Computed values

When a Ge-on-In substitution (Ge_{In}) (site 1 of 3) in GaIn₃Sc₂N₆ [P3m1, No. 156] (1 in 9) is calculated with r2SCAN meta-GGA, the theoretical largest eigenvalue gap in the neighborhood of the Fermi level is 1.423 eV and the theoretical energy separation between the highest filled and lowest empty states is 0.000 eV.

We ran HSE06 hybrid DFT on As substituting for O in MgSeO4 [I-4] (1 in 16) and found that its theoretical largest eigenvalue gap in the neighborhood of the Fermi level is 2.121 eV, its theoretical energy separation between the highest filled and lowest empty states is 2.121 eV, its total spin magnetic moment of the cell is 1 μB and its largest atomic spin magnetic moment is 0.464 μB.

We ran RS-DDH on a Se-on-Br substitution (Se_{Br}) in YClBr₂ [C2/m, No. 12] (1 in 16) (remark: doubtful) and found that its theoretical largest eigenvalue gap in the neighborhood of the Fermi level is 3.406 eV.

We ran evGW0@r²SCAN on hexagonal GaYO₃ [P6₃cm, No. 185] and found that its theoretical largest eigenvalue gap in the neighborhood of the Fermi level is 5.189 eV and its theoretical energy separation between the highest filled and lowest empty states is 5.189 eV.

When a P-on-O substitution (P_{O}) (site 2 of 2) in MnLi₂TeO₆ [R3, No. 146] (8.33% P) is calculated with HSE06 hybrid DFT (remark: doubtful), the theoretical largest eigenvalue gap in the neighborhood of the Fermi level is 0.489 eV.

When neutral Li at an interstitial site (Liᵢ) in Sn₃Pb₄S₅Se₂ [Cm, No. 8] (42-atom cell) is calculated with r2SCAN meta-GGA, the theoretical largest eigenvalue gap in the neighborhood of the Fermi level is 0.232 eV and the theoretical energy separation between the highest filled and lowest empty states is 0.000 eV.

We ran r2SCAN meta-GGA on AlSBr [C2/m] and found that its theoretical largest eigenvalue gap in the neighborhood of the Fermi level is 3.716 eV and its theoretical energy separation between the highest filled and lowest empty states is 3.716 eV.

When Ga8TeSe6S [P3m1] is calculated with HISS, the theoretical largest eigenvalue gap in the neighborhood of the Fermi level is 1.564 eV and the theoretical energy separation between the highest filled and lowest empty states is 1.564 eV.

When a neutral Zn vacancy in Zn2Sn2P3Sb [C2] (32-atom cell) is calculated with PBE0, the theoretical largest eigenvalue gap in the neighborhood of the Fermi level is 1.144 eV and the theoretical energy separation between the highest filled and lowest empty states is 1.144 eV.

Measurements on SnS1.6Se0.4 (alloy, P-3m1) find a band gap of 1.9 eV (300 K, piezoreflectance). When Sn₅S₈Se₂ [P3̄m1, No. 164] is calculated with rVV10, the theoretical largest eigenvalue gap in the neighborhood of the Fermi level is 0.641 eV and the theoretical energy separation between the highest filled and lowest empty states is 0.641 eV.

As measured, CuGeO3 (Pmma) has an optical gap of 3.5 eV (roughly, at an unstated temperature, from the absorption edge). When orthorhombic CuGeO₃ is calculated with B3LYP (remark: not the ground state), the theoretical largest eigenvalue gap in the neighborhood of the Fermi level is 3.280 eV, the theoretical energy separation between the highest filled and lowest empty states is 3.280 eV and the largest atomic spin magnetic moment is 0.749 μB.

When a Ge-on-P substitution (Ge_{P}) (next to 3 Ga and 1 In) in Ga₂InP₃ [P2, No. 3] (1 in 12) is calculated with DFT (PBEsol), the theoretical largest eigenvalue gap in the neighborhood of the Fermi level is 0.641 eV and the theoretical energy separation between the highest filled and lowest empty states is 0.000 eV.

In the lab, undoped MgGeP2 (sphalerite, F-43m) shows a band gap of 2.0 eV. When a Si-on-Mg substitution (Si_{Mg}) in chalcopyrite MgGeP₂ (1 in 8) is calculated with HSE06 hybrid DFT (remark: doubtful), the theoretical largest eigenvalue gap in the neighborhood of the Fermi level is 0.882 eV.

When a neutral H interstitial in RbNaPtF6 [P312] (27-atom cell) is calculated with HSE06 hybrid DFT, the theoretical largest eigenvalue gap in the neighborhood of the Fermi level is 3.316 eV, the theoretical energy separation between the highest filled and lowest empty states is 3.316 eV, the total spin magnetic moment of the cell is 1 μB and the largest atomic spin magnetic moment is 0.656 μB.

We ran HSE06 hybrid DFT on an In-on-Zn substitution (In_{Zn}) in ZnHg₂CdTe₄ [P4̄2m, No. 111] (1 in 4) and found that its theoretical largest eigenvalue gap in the neighborhood of the Fermi level is 0.593 eV and its theoretical energy separation between the highest filled and lowest empty states is 0.000 eV.

When a Se-on-S substitution (Se_{S}) (site 3 of 4) in Ca₂GeS₄ [P2₁, No. 4] (1 in 16) is calculated with r²SCAN+D3(BJ), the theoretical largest eigenvalue gap in the neighborhood of the Fermi level is 2.724 eV and the theoretical energy separation between the highest filled and lowest empty states is 2.724 eV.

When CrAgP2S6 (P2/c) is measured, the optical gap is 1.32 eV (300 K, absorption onset from transmission and reflection). When CrAgP₂S₆ [P2/c, No. 13] is calculated with HISS (remark: not the ground state), the theoretical largest eigenvalue gap in the neighborhood of the Fermi level is 2.556 eV, the theoretical energy separation between the highest filled and lowest empty states is 2.556 eV and the largest atomic spin magnetic moment is 3.016 μB.

When a Sn-on-Ga substitution (Sn_{Ga}) in W₂GaCuO₈ [C2/c, No. 15] (1 in 4) is calculated with HSE06 hybrid DFT, the theoretical largest eigenvalue gap in the neighborhood of the Fermi level is 1.833 eV and the theoretical energy separation between the highest filled and lowest empty states is 0.000 eV.

We ran r²SCAN+D3(BJ) on an Al-on-Ge substitution (Al_{Ge}) in NaGeSbO₅ [C2/c, No. 15] (1 in 6) and found that its theoretical largest eigenvalue gap in the neighborhood of the Fermi level is 3.096 eV and its theoretical energy separation between the highest filled and lowest empty states is 0.000 eV.

In the lab, undoped Al2O3 (θ, C2/m) shows a band gap of 7.4 eV. We ran DFT-LDA on As substituting for Al (4-fold site) in theta-Al2O3 [C2/m] (1 in 16) and found that its theoretical largest eigenvalue gap in the neighborhood of the Fermi level is 3.244 eV and its theoretical energy separation between the highest filled and lowest empty states is 3.244 eV.

When undoped MoCaO4 (I41/a) is measured, the band gap is 3.87 eV (powder, optical band gap). We ran HSE06 hybrid DFT on a vanadium-on-Ca substitution in scheelite-type MoCaO₄ [I4₁/a, No. 88] (1 in 8) (remark: doubtful) and found that its theoretical largest eigenvalue gap in the neighborhood of the Fermi level is 2.414 eV.

Experiment gives undoped HInO2 (phase not stated) a band gap of 3.7 eV. When a Tl-on-In substitution (Tl_{In}) in HInO₂ [P2₁3, No. 198] (1 in 8) is calculated with r2SCAN meta-GGA, the theoretical largest eigenvalue gap in the neighborhood of the Fermi level is 1.930 eV and the theoretical energy separation between the highest filled and lowest empty states is 1.930 eV.

We ran HSE06 hybrid DFT on a neutral native Te interstitial (Teᵢ) in Zn₃Se₂Te [P3m1, No. 156] (48-atom cell) and found that its theoretical largest eigenvalue gap in the neighborhood of the Fermi level is 1.010 eV and its theoretical energy separation between the highest filled and lowest empty states is 1.010 eV.

In experiments on GaP (F-43m), the band gap is 2.3 eV (p-type). When a Re-on-Ga substitution (Re_{Ga}) in zincblende GaP [F4̄3m, No. 216] (1 in 16) is calculated with DD-PBE0, the theoretical largest eigenvalue gap in the neighborhood of the Fermi level is 1.261 eV and the theoretical energy separation between the highest filled and lowest empty states is 1.261 eV.

When a B-on-Ge substitution (B_{Ge}) in thortveitite-type Sc₂Ge₂O₇ (1 in 6) is calculated with DSH (remark: doubtful), the theoretical largest eigenvalue gap in the neighborhood of the Fermi level is 4.302 eV.

When the neutral Cu vacancy (V_{Cu}) in CuBa₂F₆ [Cmce, No. 64] (36-atom cell) is calculated with HSE06 hybrid DFT, the theoretical largest eigenvalue gap in the neighborhood of the Fermi level is 2.516 eV, the theoretical energy separation between the highest filled and lowest empty states is 0.779 eV, the total spin magnetic moment of the cell is 3 μB and the largest atomic spin magnetic moment is 1.201 μB.

When a Ga-on-In substitution (Ga_{In}) (site 2 of 2) in Al₃In₂BAs₆ [Cm, No. 8] (1 in 6) is calculated with DFT (PBEsol), the theoretical largest eigenvalue gap in the neighborhood of the Fermi level is 0.430 eV and the theoretical energy separation between the highest filled and lowest empty states is 0.430 eV.

When the neutral Pb vacancy (V_{Pb}) (site 4 of 4) in Pb₆Se₅Te [Pmmm, No. 47] (24-atom cell) is calculated with MS1, the theoretical largest eigenvalue gap in the neighborhood of the Fermi level is 0.485 eV and the theoretical energy separation between the highest filled and lowest empty states is 0.000 eV.

When the neutral K vacancy (V_{K}) (9-fold site) in KAs [P2₁2₁2₁, No. 19] (32-atom cell) is calculated with DFT (PBEsol), the theoretical largest eigenvalue gap in the neighborhood of the Fermi level is 0.714 eV and the theoretical energy separation between the highest filled and lowest empty states is 0.000 eV.

When an In-on-Al substitution (In_{Al}) in AlSc₂YO₆ [R3, No. 146] (1 in 4) is calculated with HSE06 hybrid DFT, the theoretical largest eigenvalue gap in the neighborhood of the Fermi level is 6.142 eV and the theoretical energy separation between the highest filled and lowest empty states is 6.142 eV.

We ran r2SCAN meta-GGA on Pb substituting for Nb in LiNbO2 [P63/mmc] (1 in 8) (remark: doubtful: the moment doesn't fit the electron count, so bands are partly filled on this k-mesh) and found that its theoretical largest eigenvalue gap in the neighborhood of the Fermi level is 0.379 eV and its theoretical energy separation between the highest filled and lowest empty states is 0.000 eV.

When a nanosheet of Ti₂ZrSe₆ is calculated with HISS (remark: doubtful), the theoretical largest eigenvalue gap in the neighborhood of the Fermi level is 0.984 eV and the theoretical energy separation between the highest filled and lowest empty states is 0.984 eV.